| Formula | Space group | Case | Method | Result | experimental value |
|---|---|---|---|---|---|
| NdOCl | Cmme | -2% uniaxial strain along [100] | PBE | mean atomic volume 18.5 A^3/atom | unstrained NdOCl (P4/nmm): volume = 18.25 Å³/atom (diffraction) |
| La2CoNiTe6 | R-3 | - | MACE-MPA-0 (machine-learned potential) | bulk elastic modulus 63 GPa | - |
| Pt7Sb | Fm-3m, No. 225 | - | MACE-MPA-0 (machine-learned potential) | ΔH_f -0.11 eV/atom | - |
| rock-salt lead(II) telluride | Fm-3m, No. 225 | - | RPBE+U | calculated min. direct gap 0.750 eV | smallest direct gap = 0.32 eV (rocksalt, 300 K) |